formula, space group, system, method, volume [Å³/atom], experiment
MgCr(CO3)2, No. 2, -, r2SCAN+U+rVV10, 12.1, -
HfTi2O5, No. 63, -, HSE06, 12.7, -
Cu3WO6, R-3, -, r2SCAN+U, 10.5, Cu3WO6 (Pa-3): volume = 11.75 Å³/atom (diffraction)
K3Ga3As4, Pnna, no spin, r²SCAN, 27.9, K3Ga3As4 (Pnna): volume = 25.83 Å³/atom (diffraction)
SrScO2, No. 123, -, r²SCAN, 17.1, -
Hf6V2Ge, No. 38, -, r²SCAN, 19.8, -
Sc2NbO5, No. 14, -, r²SCAN, 11.7, -
Cs3PrN2, No. 2, -, r²SCAN, 57.8, -